First-principles data

At the LDA level, W3MoS4Se4 (space group Pm, monoclinic) (remark: doubtful) shows an effective mass of electrons of 0.62 mₑ.

At the PBE+rVV10L level, AlB2Sb3 (space group Fmm2, orthorhombic) (remark: doubtful: it includes the strain energy of another functional's geometry) shows a formation energy from the elements of 0.82 eV per atom.

As measured, TiAu (Pm-3m) at ambient pressure has a volume of 17.23 Å³/atom (diffraction). At the PBEsol level, TiAu (space group Pmma, orthorhombic) (P = 9 GPa) shows an average volume per atom of 15.4 Å³ per atom.

At the PBEsol level, Cu2Sc2S3Se (space group C2) (at 1 GPa) shows an effective mass of electrons of 0.91 mₑ.

According to HSE06@PBE, Mo4Te7S (space group Cm) (+1.5% biaxial strain in the (001) plane) has a calculated bandgap energy of 1.02 eV.

According to PBEsol, Cd4HgTe5 (space group I-4, tetragonal) has a unit cell dimension a of 10.27 Å, a lattice parameter c of 6.492 Å, a crystal density of 6.252 g/cc, an average nearest-neighbour interatomic distance of 2.810 Å, a distance from cadmium to the closest atom in its first coordination shell of 2.809 Å and a distance from Cd to its farthest first-shell neighbor of 2.810 Å.

At the r2SCAN level, a freestanding sheet of HfPtS2Se2 shows an E_vac − E_VBM of 5.98 eV.

At the PET-OMAD-S (machine-learned potential) level, NbWTi2O8 (space group P2/m) (remark: without LO-TO splitting) shows a highest optical phonon frequency at Γ of 686 cm-1.